DFT results

formula, space group, system, lab value, functional, remark, result
orthorhombic CdBi₂O₆, "Pmn2₁, #31", -, CdBi2O6 (P321): volume = 13.93 Å³/atom (diffraction), GGA-PBE, -, mean atomic volume 14.9 A^3/atom
trigonal CdHgSeTe(112̄0) slab, "P3m1, #156", 6.6 Å film, -, DFT-LDA, -, CBM depth below vacuum 4.42 eV
stibnite Sb₂S₃, "Pnma, #62", "sheet, 1 layer", -, PET-OMAD-S+D3(BJ) (machine-learned potential), -, cleaving energy 0.83 J/m2
Na2Se, I4/mmm, -, Na2Se (Fm-3m): volume = 26.31 Å³/atom (diffraction), GGA-PBEsol, -, mean atomic volume 25.9 A^3/atom
monoclinic TaMoO₄, "Pm, #6", "sheet, 2 layers", -, DFT-LDA, -, electronic DOS in a window of about ±0.2 eV centered on the Fermi energy 0.301 states/eV per atom
tetragonal AuSbS₂, "P4mm, #99", "sheet, 2 layers", -, PBE+D3(BJ), doubtful, vacuum work function 4.95 eV
monoclinic SnPtS₄, "P2/m, #10", -, -, PBE+D3(BJ), -, E_form -0.51 eV/atom
wurtzite BeTe, P63mc, "As substituting for Te, 1 in 18", "undoped BeTe (zinc blende, F-43m): band gap = 2.8 eV (300 K, indirect, optical reflection)", GGA-PBEsol, -, computed largest eigenvalue gap in the neighborhood of the Fermi level 1.978 eV; computed highest occupied to lowest unoccupied eigenvalue gap 0.000 eV
rhombohedral Cr₂Se₃, -, -, "ordered moment = 2.6 μB (for Cr, 6.5 K, quoted from the magnetic structure study of Adachi et al.)", GGA-PBE, -, electronic DOS in a window of about ±0.4 eV centered on the Fermi energy 0.276 states/eV per atom; electron spin polarization in an energy window around EF 89.80 %; maximum spin magnetic moment on a single atom 3.069 μB
diamond cubic Si(001) slab, "Fd3̄m, #227", "10.9 Å film, hydrogen-capped", -, GGA-PBEsol, -, ionization energy 4.99 eV
monoclinic InScO₃(001) slab, "C2/m, #12", 6.6 Å film, -, GGA-PBEsol, -, surface energy 0.75 J/m2
tetragonal ZrMnAuIn, "P4mm, #99", -, -, MACE-MPA-0 (machine-learned potential), -, mean atomic volume 18.7 A^3/atom
BiSbTe₃, -, sheet, -, optB88-vdW, -, CBM depth below vacuum 4.56 eV
orthorhombic FeB₄(010) slab, -, 10.5 Å film, -, WC, -, electronic DOS in a window of about ±0.2 eV centered on the Fermi energy 0.306 states/eV per atom
WMoN, I-4m2, "neutral N vacancy (next to 2 Mo and 4 W), 30-atom cell", -, r²SCAN, -, electronic DOS in a window of about ±0.4 eV centered on the Fermi energy 0.544 states/eV per atom
monoclinic Ga₄Se₃S, "Cm, #8", "sheet, 4 layers", -, rVV10, -, cleaving energy 0.31 J/m2
cubic BaZrO₃, "Pm3̄m, #221", "Zr-site vanadium, 1 in 8", -, GGA-PBE, -, total spin magnetic moment of the cell 0.999 μB; maximum spin magnetic moment on a single atom 0.932 μB
orthorhombic PtNiGe₂(100) slab, "Pmn2₁, #31", 5.4 Å film, -, GGA-PBE, -, electronic DOS in a window of about ±0.2 eV centered on the Fermi energy 0.587 states/eV per atom
monoclinic BiSb₃Te₆, "Cm, #8", "V_Te× (site 5 of 6), 30-atom cell, from the pure elements", -, r2SCAN+rVV10, doubtful: it includes the strain energy of another functional's geometry, ΔEf 1.45 eV
rhombohedral HfNbCN, "R3m, #160", "V_Nb×, 28-atom cell", -, GGA-PBE, -, electronic DOS in a window of about ±0.4 eV centered on the Fermi energy 0.252 states/eV per atom
Mo₃Te₅Se, -, sheet, -, GGA-PBE, doubtful: the cell and its end members may not have kept one structure, mixing energy relative to isostructural MoTe₂ and MoSe₂ sheets 5.965 meV per atom
Ni, Fm-3m, -, "ordered moment = 0.6 μB (for Ni, reduced to saturation at 0 K)", DFT-LDA, -, electronic DOS in a window of about ±0.4 eV centered on the Fermi energy 1.497 states/eV per atom; electron spin polarization in an energy window around EF -63.62 %; maximum spin magnetic moment on a single atom 0.639 μB
trigonal VSe₂, "P3̄m1, #164", -, -, GGA-PBEsol, -, computed bandgap 0.00 eV
monoclinic Al₃In₂P₃Sb₂, "Cm, #8", -, -, GGA-PBE, doubtful, directional harmonic mean hole mass ⟨1/mh*⟩⁻¹ 0.180 mₑ